Within r²SCAN, chalcopyrite BeSiN2 (+1.5% biaxial strain parallel to (100)) is found to have a volume of 8 Å³/atom. Experimentally, unstrained BeSiN2 (Pna21) has a volume of 8.36 Å³/atom (diffraction).

Within r²SCAN, BaInO3 (Pm-3m) is found to have a volume of 15 Å³/atom.

Within rVV10, Ti4S2Se5Te (P3m1) is found to have an energy of formation of -1.1 eV/atom.

HfVI6 (C2/m) (+1.5% biaxial strain in the (0001) plane) was studied in r2SCAN+D3(BJ), where its longest distance from Hf to its first shell of neighbours equals 2.843 Å and its strain normal to the (0001) plane equals -0.188 %.